First-principles data

Formula; Space group; Case; Method; Remark; Result; experimental value
Fe6Co2PtNi; P4mm; -; PET-OMat-S (machine-learned potential); -; bulk modulus 169 GPa; -
Mn2IrCo2AuAl2; P-4m2; -; r2SCAN meta-GGA; -; "lattice constant a 4.225 Å; lattice constant c 6.015 Å; density 10.38 g/cm³; mean distance to the nearest neighbour 2.572 Å; mean distance from Au to its 8 nearest neighbours 2.628 Å"; -
ordered CdSe0.75Te0.25; Pm; neutral selenium vacancy (site 3 of 3), 32 atoms/cell; GW (G₀W₀@PBEsol); -; "computed widest gap near the Fermi level 1.594 eV; computed gap between filled and empty levels 1.594 eV"; -
(110) ordered MoGe0.5Si1.5 surface; P4mm; film thickness 6.8 Å; r2SCAN meta-GGA; -; work function 4.3 eV; -
GeBrAt; P3m1; neutral At vacancy, 27-atom cell, from the pure elements; DFT-LDA; doubtful; defect formation energy 2.3 eV; -
Mg3AuAg2; P4/mmm; -; PET-OMAD-S (machine-learned potential); -; "shear modulus (Hill average) 29.00 GPa; Young's modulus (Hill average) 76.73 GPa; elastic constant C11 87.85 GPa; elastic constant C12 65.60 GPa; elastic constant C13 64.07 GPa; elastic constant C33 87.62 GPa"; -
(100) BaAu2Ga2 surface; I4/mmm; film thickness 6.8 Å; r2SCAN meta-GGA; -; "mean distance to the nearest neighbour 2.755 Å; distance between the film's outermost nuclei 4.506 Å; shortest distance between two atoms 2.574 Å"; -
RbHg; P-1; -; r2SCAN meta-GGA; -; "density 5.564 g/cm³; mean distance to the nearest neighbour 3.367 Å; lattice constant a 6.926 Å; lattice constant b 7.261 Å; lattice constant c 7.395 Å; mean distance from Rb to its 13 nearest neighbours 4.096 Å"; -
anticotunnite lithium oxide; -; iron at the lithium position (3-fold site), 1 of 16 replaced; LDA+U; doubtful; computed widest gap near the Fermi level 1.619 eV; undoped Li2O (Fm-3m): band gap 8.0 eV
chalcopyrite cadmium germanium arsenide; -; tungsten at the germanium position, 1 of 8 replaced; MS1; doubtful: it includes the strain energy of another functional's geometry; substitution energy 2.5 eV; -
Cs2Te3; Immm; neutral cesium vacancy, 35-atom host supercell, Cs-rich regime; r2SCAN meta-GGA; -; defect formation energy 2.8 eV; -
Ti3MoC3N; Cm; -; DFT (PBEsol); -; volume 10 Å³ per atom; -
Sn5SSe4; I4/mmm; -; DFT (PBEsol); -; lowest optical phonon at the zone centre (negative if imaginary) -41.39 cm⁻¹; -
(010) AuAg3 surface; C2/m; film thickness 8.6 Å; HSE06 hybrid DFT; doubtful: it includes the strain energy of another functional's geometry; surface energy 0.9 J/m²; -
HfPd3Ga2; P-3m1; neutral Pd vacancy (next to 7 Ga, 1 Hf and 6 Pd), 36-atom cell, from the pure elements; HSE06 hybrid DFT; doubtful: it includes the strain energy of another functional's geometry; defect formation energy 1.6 eV; -
ordered Cs0.5Na0.5PbBr3; R3; neutral interstitial lithium atom, 30 atoms/cell; r2SCAN meta-GGA; -; largest shift of a host atom 1.038 Å; -
MgBe2Zn2S5; R3m; (11-20) surface, 7.3 Å film; HSE06 hybrid DFT; -; electron affinity 2.8 eV; -
Cs2PbCl2IBr; Fmm2; -; r2SCAN meta-GGA; -; energy of mixing from Cs2PbCl2Br2 and Cs2PbCl2I2 in the I4/mmm structure 2.388 meV/atom; -
CuAl5; -; (110) film, about 9 Å thick ({111} on the underlying cubic axes), with In for the outermost Al; r2SCAN meta-GGA; doubtful; density of states within about 0.2 eV of the Fermi level 0.353 states/eV per atom; -
CdHg2Zn3Te6; Pm; neutral cadmium on the tellurium site (site 1 of 6), 24-atom simulation cell, with respect to the elemental phases; DFT (PBEsol); -; defect formation energy 2.0 eV; -
Ti7Rh; Immm; (100) surface, 7.7 Å film; DFT (PBEsol); -; computed band gap 0.0 eV; -
(010) Zr2CoS4 surface; Cm; film thickness 3.6 Å; HSE06 hybrid DFT; -; ionization potential 5.6 eV; -
Co3LiGa2; P4/mmm; -; DFT (PBEsol); -; "density of states within about 0.4 eV of the Fermi level 1.106 states/eV per atom; spin polarisation near the Fermi level -15.33 %; shear modulus (Hill average) 77.45 GPa; Young's modulus (Hill average) 198.0 GPa; elastic constant C11 210.6 GPa; elastic constant C12 133.9 GPa"; -
Sr2Sn3O8; C2/m; sulfur at the oxygen position (site 2 of 3), 1 of 16 replaced; r2SCAN+rVV10; -; "computed widest gap near the Fermi level 2.673 eV; computed gap between filled and empty levels 2.673 eV"; -
CdBr2; P63mc; sheet, 1 layer; HSE12s; -; electron affinity 3.6 eV; -
YSc2Zn; P4/mmm; neutral interstitial boron atom, 32 atoms/cell; DFT-LDA; -; density of states within about 0.4 eV of the Fermi level 1.279 states/eV per atom; -
TiTa5Nb2; I4/mmm; neutral niobium on the tantalum site (next to 8 Ta), 32 atoms/cell; r2SCAN meta-GGA; -; density of states within about 0.4 eV of the Fermi level 1.350 states/eV per atom; -
(010) Ge6TeSe5 surface; Cm; film thickness 17.8 Å; rev-vdW-DF2; -; electron affinity 4.4 eV; -
Sr2Pt3PdAl4; P-4m2; neutral strontium vacancy, 30 atoms/cell; vdW-DF2; -; density of states within about 0.4 eV of the Fermi level 0.469 states/eV per atom; -
LaIrGe; P6_3/mmc; -; PET-OMAD-S (machine-learned potential); -; energy of formation -0.8 eV per atom; -
MgZr2Pt; P4mm; (110) surface, 11.7 Å film; mBEEF; doubtful: it includes the strain energy of another functional's geometry; surface energy 1.5 J/m²; -
(11-20) SrAuAg2 surface; R3m; film thickness 9.3 Å; MS0; -; density of states within about 0.2 eV of the Fermi level 0.375 states/eV per atom; -